Simulation summary

| Crystal | Symmetry | Case | measured | Method | Remark | Result |
|---|---|---|---|---|---|---|
| V3Nb3Ge2Si | P-62m | no spin | - | r²SCAN | - | calculated energy gap 0.00 eV |
| ytterbium orthoniobate | I4_1/amd | - | - | HSE06 | - | C33 274.3 GPa; C44 13.74 GPa; Voigt-Reuss-Hill Poisson ratio ν_VRH 0.391; polycrystalline longitudinal elastic wave velocity v_l 5.416 km/s; polycrystalline transverse sound velocity 2.293 km/s; θ_D from elastic constants 321.1 K |
| Ti | P6/mmm | - | - | AM05 | - | density of states N(E) averaged over approximately E_F ± 0.2 eV 1.002 states/eV per atom; Fermi-surface average of v_F 2.168 10⁵ m/s |
| NbLuSr2O6 | C2/m | in the Sr2LaNbO6 lattice | - | HSE06 | - | calculated energy gap 4.64 eV |
| PtCo3Mn4 | P4/mmm | - | - | r²SCAN | - | net magnetic moment μ 2.14 μB/atom |
| TaMoS2Se2 | P-6m2 | - | - | LDA | - | density of states N(E) averaged over approximately E_F ± 0.2 eV 0.475 states/eV per atom |
| BaLa2Pt | R-3m | - | - | vdW-DF-cx | - | calculated energy gap 0.00 eV |
| Mn5Au6 | Immm | - | - | MACE-MPA-0 (machine-learned potential) | not the ground state; without LO-TO splitting | top zone-centre optical mode 210 cm^-1 |
| VRh | P4/mmm | at 12 GPa | VRh (P4/mmm) at ambient pressure: volume = 13.58 Å³/atom (diffraction) | AM05 | - | cell volume per atom 12.6 Å³/atom |
| AlSr3 | P4/mmm | - | - | r²SCAN | doubtful | Voigt-Reuss-Hill Poisson ratio ν_VRH 0.236 |
| MgBe3SeTe3 | R3m | - | - | PBEsol | - | calculated min. direct gap 2.678 eV |
| BaLiOH | P4/nmm | - | - | MACE-MPA-0 (machine-learned potential) | - | softest optical mode frequency at q = 0 (negative if unstable) 74.24 cm^-1 |